Compound; Symmetry; Case; measured; Functional; Remark; Result
coloradoite (mercuric telluride); -; temperature: 300; thermal conductivity = 0.02 W/(cm K), or 2 W/(m K), thermal conductivity = 2.5 W/(m K) (300 K); hybrid DFT (HSE06); without scattering by electrons; "lattice thermal conductivity along the most conductive direction at room temperature from the Boltzmann transport equation with HSE06 2.47 W/m·K; isotopically pure mean κL at room temperature (HSE06, BTE) 2.48 W/m·K; lattice contribution to the a-axis thermal conductivity at room temperature (HSE06 + BTE) 2.47 W/m·K; κL along b at room temperature (BTE, HSE06) 2.47 W/m·K; HSE06 κph(300 K) along the crystallographic c axis from the Peierls–Boltzmann equation 2.47 W/m·K"
orthorhombic HfSnO4; Cmmm, orthorhombic; -; -; hybrid DFT (HSE06); -; lattice thermal conductivity along the most conductive direction at room temperature from the Boltzmann transport equation with HSE06 47.83 W/m·K
orthorhombic ScGaN2; Pmc21, orthorhombic; -; -; hybrid DFT (HSE06); -; lattice thermal conductivity along the most conductive direction at room temperature from the Boltzmann transport equation with HSE06 50.46 W/m·K
CuGa2AsSe2; I-4m2; -; -; hybrid DFT (HSE06); -; lattice thermal conductivity along the most conductive direction at room temperature from the Boltzmann transport equation with HSE06 9.78 W/m·K
tetragonal Cu3InTe4; P-4m2, tetragonal; temperature: 300; -; hybrid DFT (HSE06); "without scattering by electrons; metallic, and in good metals electrons carry most of the heat; the lattice part leaves out scattering by electrons, so may be too high"; "lattice thermal conductivity along the most conductive direction at room temperature from the Boltzmann transport equation with HSE06 4.00 W/m·K; isotopically pure mean κL at room temperature (HSE06, BTE) 3.49 W/m·K; lattice contribution to the a-axis thermal conductivity at room temperature (HSE06 + BTE) 4.00 W/m·K; κL along b at room temperature (BTE, HSE06) 4.00 W/m·K; HSE06 κph(300 K) along the crystallographic c axis from the Peierls–Boltzmann equation 2.34 W/m·K"
NaScGe2O6 pyroxene; -; -; -; hybrid DFT (HSE06); -; lattice thermal conductivity along the most conductive direction at room temperature from the Boltzmann transport equation with HSE06 4.22 W/m·K
hexagonal Sr2Pb3O8; P63mc, hexagonal; -; -; hybrid DFT (HSE06); -; lattice thermal conductivity along the most conductive direction at room temperature from the Boltzmann transport equation with HSE06 3.20 W/m·K
rhombohedral Gd3YO6; R-3, rhombohedral; temperature: 300; -; hybrid DFT (HSE06); without scattering by spins; "lattice thermal conductivity along the most conductive direction at room temperature from the Boltzmann transport equation with HSE06 9.86 W/m·K; isotopically pure mean κL at room temperature (HSE06, BTE) 9.63 W/m·K; lattice contribution to the a-axis thermal conductivity at room temperature (HSE06 + BTE) 9.86 W/m·K; κL along b at room temperature (BTE, HSE06) 9.86 W/m·K; HSE06 κph(300 K) along the crystallographic c axis from the Peierls–Boltzmann equation 9.02 W/m·K"